| Crystal | Space group | Case | measured | Functional | Remark | Result |
|---|---|---|---|---|---|---|
| Ac2SiI2 | P-3m1 | on the lattice of Ac2SiBr2 | - | SCAN0 | - | calculated band gap 1.4 eV |
| BaPbSc4O8 | Pm | - | - | SevenNet-l3i5 (machine-learned potential) | - | volume 19 Å³/atom |
| tetragonal zircon bismuth vanadate | - | +2.4% biaxial strain in the (001) plane | unstrained BiVO4 (I41/amd): volume 14.63 Å³/atom (diffraction) | r2SCAN meta-GGA | - | volume 15 Å³/atom |
| CS2 | P42/mnm | at 2 GPa | - | HSE06 hybrid DFT | - | calculated smallest direct gap 3.335 eV |
| AlIn5P5Sb | P3m1 | -1% uniaxial strain along [1-100] | - | r2SCAN meta-GGA | - | mean transverse strain 0.297 % |
| AlIn3P2As2 | P3m1 | - | - | HSE06 hybrid DFT | - | calculated smallest direct gap 1.172 eV |
| Ge7Si | P-43m | - | - | DFT-LDA | doubtful: the gap is so narrow that the bands may be crossed or inverted | calculated smallest direct gap 0.154 eV |
| PtFe4Hf | F-43m | spins up-up-down-down | - | DFT-LDA | - | density of states within about 0.2 eV of the Fermi level 1.862 states/eV per atom; largest spin moment on one atom 1.380 μB; energy relative to the parallel start 163.5 meV per Fe atom |
| Pt4TiS4Se6 | P3m1 | - | - | r²SCAN+D3(BJ) | - | lattice constant a 3.626 Å; lattice constant c 26.93 Å; density 7.747 g/cm³; mean distance to the nearest neighbour 2.464 Å |
| In3Al3P4As2 | P3m1 | +3% biaxial strain in the (0001) plane | - | GFN1-xTB (tight binding) | - | volume 25 Å³/atom |
| InPtMnTi | F-43m | - | - | r²SCAN+SOC | doubtful | density of states within about 0.2 eV of the Fermi level 1.133 states/eV per atom; largest spin moment on one atom 3.639 μB; largest orbital moment on one atom, in size 0.072 μB |
| NbFeBiSrO6 | R3 | -2.25% biaxial strain in the (0001) plane | - | PBE0-1/3 | - | net moment 0.4 μB/atom |
| sulfur | C2/m | at 8 GPa | S (Fddd) at ambient pressure: volume 25.52 Å³/atom (diffraction) | rev-vdW-DF2 | - | volume 18 Å³/atom |
| Cu3SbTe4 | I-42m | +2% biaxial strain in the (001) plane | - | HSE06 hybrid DFT | - | calculated band gap 0.0 eV |
| HfBaN2 | P4/nmm | - | - | r2SCAN meta-GGA | - | energy of formation -1.7 eV/atom |
| InCd2SrGe | I4mm | - | - | r2SCAN meta-GGA | doubtful | lattice constant c 12.06 Å |
| V2Pd3Au3 | Fmmm | - | - | MACE-MPA-0 (machine-learned potential) | - | energy of formation -0.1 eV/atom |
| TiAlB4 | P6/mmm | -3% biaxial strain in the (11-20) plane | - | MS2 | - | density of states within about 0.4 eV of the Fermi level 0.191 states/eV per atom |
| Sn3Nb4 | I4/mmm | - | - | DFT (PBEsol) | - | energy of formation -0.2 eV/atom |
| CoRh3Cu4Al8 | Imm2 | - | - | AM05 | - | density of states within about 0.4 eV of the Fermi level 0.132 states/eV per atom |
| PdPt2Co | P4/mmm | - | - | PBEsol+SOC | - | density of states within about 0.2 eV of the Fermi level 1.101 states/eV per atom; largest spin moment on one atom 1.899 μB; largest orbital moment on one atom, in size 0.056 μB |
| AlZnIr2 | Pm-3m | - | - | WC | doubtful | density of states within about 0.4 eV of the Fermi level 0.274 states/eV per atom |
| WVS3Se | P3m1 | at 8 GPa | - | rVV10 | - | net moment 0.1 μB/atom |
| In2Ta3Te6 | R32 | - | - | DFT (PBEsol) | - | density 8.457 g/cm³; mean distance to the nearest neighbour 2.868 Å; lattice constant a 6.357 Å; lattice constant c 25.89 Å; mean distance from the Te site to its 3 nearest neighbours 2.778 Å |